Simulation summary

Hf5Ga3 [P63/mcm] by PET-OMAD-S (machine-learned potential) -> cell volume per atom 19 Å^3/atom [measured: volume 19.48 Å³/atom (diffraction)]
trigonal GaAl$_3$SbAs$_3$ [P3m1, No. 156] by MS1 -> cell volume per atom 25 Å^3/atom
tetragonal BaCu$_2$O$_2$ [I4$_1$/amd, No. 141], biaxial ε$_∥$ = -3%, (110) plane by DFT-HSE06 -> cell volume per atom 16 Å^3/atom [measured: unstrained BaCu2O2 (I41/amd): volume 16.48 Å³/atom (diffraction)]
monoclinic Fe$_5$Ga [C2/m, No. 12], spin-polarized, FM by DFT (LDA) -> cell volume per atom 11 Å^3/atom
monoclinic ZrTi$_6$C$_2$N$_5$ [Cm, No. 8] by PET-OMat-S (machine-learned potential) -> cell volume per atom 10 Å^3/atom
rhombohedral GaAl$_4$P$_4$As [R3m, No. 160] by DFT-r2SCAN -> cell volume per atom 21 Å^3/atom
cubic Ta$_7$Ge [Pm-3, No. 200] by MS-PBEl -> cell volume per atom 18 Å^3/atom
monoclinic S [C2/c, No. 15], external pressure of 6 GPa by rev-vdW-DF2 -> cell volume per atom 20 Å^3/atom [measured: S (Fddd) at ambient pressure: volume 25.76 Å³/atom (298 K, diffraction)]
trigonal Ni$_2$Ga$_2$Se$_5$ [P-3m1, No. 164] by rVV10 -> cell volume per atom 22 Å^3/atom
Mo2CrTiN4 [P-3m1] by BLYP -> cell volume per atom 10 Å^3/atom
MnFe3 [P4/mmm] by DFT-PBEsol -> cell volume per atom 11 Å^3/atom
BeHg3Se3Te [Amm2] by MACE-MPA-0+D3(BJ) (machine-learned potential) -> cell volume per atom 27 Å^3/atom
cubic CrRh$_3$ [Pm-3m, No. 221], biaxial ε$_∥$ = -2%, (001) plane by DFT-PBEsol -> cell volume per atom 13 Å^3/atom
Y2Cu2In [P4/mbm], +2.4% uniaxial strain along [110] by SG4 -> cell volume per atom 21 Å^3/atom
rhombohedral BaAl$_2$ZrO$_6$ [R32, No. 155] by DFT-r2SCAN -> cell volume per atom 11 Å^3/atom
Zr3Nb2C4 [C2/m] by PET-MAD-S 1.6 (machine-learned potential) -> cell volume per atom 14 Å^3/atom
CrB-type WB by DFT-r2SCAN -> cell volume per atom 10 Å^3/atom [measured: WB (I41/amd): volume 10.27 Å³/atom (diffraction)]
monoclinic Sc$_6$Se$_5$ [C2/m, No. 12] by GAM -> cell volume per atom 22 Å^3/atom
orthorhombic MgCd$_2$Y$_3$Au$_2$Ag [Ama2, No. 40] by DFT-PBEsol -> cell volume per atom 22 Å^3/atom
monoclinic C$_8$H$_{20}$AuF$_6$N$_4$P [C2/m, No. 12], external pressure of 2 GPa by HSE06+D3 -> cell volume per atom 8 Å^3/atom [measured: C8H20AuF6N4P (C2/m) at ambient pressure: volume 9.40 Å³/atom (90 K, diffraction)]
Ta5WMn4 [P4/mmm], at 3 GPa by HISS -> cell volume per atom 15 Å^3/atom
rhombohedral YSc$_3$O$_6$ [R-3, No. 148] by LAK -> cell volume per atom 14 Å^3/atom
hexagonal Ta$_4$AuC$_2$As [P-6m2, No. 187], biaxial ε$_∥$ = -0.8%, (0001) plane by PET-MAD-S 1.6 (machine-learned potential) -> cell volume per atom 14 Å^3/atom
Hg3Zn3Se4Te2 [P3m1], -4.5% uniaxial strain along [0001] by MACE-MPA-0+D3(BJ) (machine-learned potential) -> cell volume per atom 27 Å^3/atom
monoclinic Co$_3$AgCu$_4$ [P2/m, No. 10] by EAM (force field) -> cell volume per atom 12 Å^3/atom
rhombohedral ordered GaTe$_{0.5}$S$_{0.5}$ [R3m, No. 160], -2% uniaxial strain parallel to [1-100] by PBEsol+D3(BJ) -> cell volume per atom 24 Å^3/atom
trigonal Hg$_2$MgSeTe$_2$ [P3m1, No. 156] by DFT-PBEsol -> cell volume per atom 32 Å^3/atom
Pd2Pt2Cu [Cmcm] by DFT-r2SCAN -> cell volume per atom 14 Å^3/atom
monoclinic Ba$_2$SrWO$_6$ [C2/m, No. 12], biaxial ε$_∥$ = +0.75%, (010) plane by DFT (LDA) -> cell volume per atom 15 Å^3/atom
brannerite-type ZnV$_2$O$_6$, -2% uniaxial strain parallel to [001] by SevenNet-0+D3(BJ) (machine-learned potential) -> cell volume per atom 11 Å^3/atom [measured: unstrained ZnV2O6 (C2): volume 11.07 Å³/atom (diffraction)]
orthorhombic SnGeCSi$_5$ [P222, No. 16], -3% uniaxial strain parallel to [001] by PET-MAD-S 1.6 (machine-learned potential) -> cell volume per atom 19 Å^3/atom
monoclinic NiPtAg$_4$Cu$_{10}$ [Pm, No. 6], +1.5% uniaxial strain parallel to [001] by EAM (force field) -> cell volume per atom 14 Å^3/atom